| Compound | Symmetry | Case | Theory | Remark | V/N [Å³ per atom] | experimental value |
|---|---|---|---|---|---|---|
| hexagonal WSi₂ | #180 | uniaxial [0001] strain of -1% | vdW-DF3-opt1 | - | 13 | unstrained WSi2 (I4/mmm): volume = 13.48 Å³/atom (diffraction) |
| ZrRuCo4 | F-43m | -2% biaxial strain in the (001) plane | GGA-PBEsol | - | 12 | - |
| monoclinic Cs₆RbKHg₄P₄ | #8 | - | PET-OMAD-S (machine-learned potential) | doubtful: it relaxed to a cell whose proportions differ from the given one's by over 8% | 45 | - |
| tetragonal In₃P₂As | #115 | P-4m2 site ordering, fraction of unlike pairs = 44% | GGA-PBEsol | - | 26 | - |
| trigonal In₄Al₂N₃As₃ | #156 | under 3 GPa | r²SCAN | - | 19 | - |
| monoclinic CoAg₄Ni₃ | #6 | - | GGA-PBEsol | doubtful | 14 | - |
| triclinic C₂₀H₁₀N₄O₂ | #2 | under 2 GPa | rVV10 | - | 9 | C20H10N4O2 (P-1) at ambient pressure: volume = 10.30 Å³/atom (296 K, diffraction) |
| hexagonal NbCo₂ | #194 | (10-10) biaxial strain, ε = -1.5% | r²SCAN | doubtful | 13 | unstrained NbCo2 (Fd-3m): volume = 12.95 Å³/atom (diffraction) |